When NbNaS2 (P63/mmc) is calculated with HSE06 hybrid DFT, the calculated E_g^dir is 1.82 eV.
When SnCaN2 (I41/amd) is calculated with HSE06 hybrid DFT, the calculated E_g^dir is 2.26 eV. Experimentally, SnCaN2 (R-3m) has a band gap of 2.3 eV (UV-vis diffuse reflectance).
When GeNbWO5N (Cc) is calculated with r²SCANh, the calculated E_g^dir is 1.97 eV and the crystal density is 6.51 g/cm^3.
When RbInSb4 (C2) is calculated with HSE06 hybrid DFT, the calculated E_g^dir is 1.60 eV.